First-principles data

Compound, Space group, System, measured, Method, Ionization potential [eV]
O2Pt (001) surface, Pa-3, 9.8 Å film, -, DFT (PBEsol), 6.45
CdLiPSe4 (100) surface, I-4, 9.3 Å film, -, HISS+SOC, 6.79
monoclinic wolframite NbO4Sc (010) surface, -, 17.0 Å film, -, r2SCAN+D3(BJ)-ATM, 7.35
S5SeZn6 (100) surface, C2, 5.7 Å film, -, r2SCAN meta-GGA, 6.10
GeSi5, P21/m, "(010) surface, 7.7 Å film, hydrogen-capped", -, BEEF-vdW, 5.06
Br3Cs (11-20) surface, R-3m, 12.8 Å film, -, r2SCAN+D3(BJ)-ATM+SOC, 6.41
wurtzite MgS, P63mc, "(11-20) surface, 10.1 Å film", -, r2SCAN+D4, 6.70
H6MnNaRb2 (11-20) surface, P-3m1, 8.9 Å film, -, HISS, 4.13
rutile O2Ti (110) surface, -, 9.8 Å film, ionisation energy = 8.2 eV ((110) face), SCAN, 7.75
BiInS3 (001) surface, Pnma, 13.0 Å film, -, r2SCAN meta-GGA, 6.17
IScTe, Pmmn, "2D form, 3 layers", -, r2SCAN+rVV10, 5.45
SeZn (11-20) surface, R3m, 4.0 Å film, SeZn (F-43m): ionisation energy = 6.82 eV (vacuum-cleaved surface), HSE06 hybrid DFT, 6.58
Y2BiSbO8, Cmmm, "(010) surface, 7.2 Å film", -, HSE06 hybrid DFT, 8.37
CaCs2F4 (001) surface, I4/mmm, 7.4 Å film, -, r2SCAN+SOC, 6.28
CdGeK2Se4 (001) surface, I-42m, 13.6 Å film, -, HSE06 hybrid DFT, 5.83
tistarite (O3Ti2), -, "(11-20)-oriented surface, 10.1 Å film", -, r2SCAN+D3(BJ), 3.83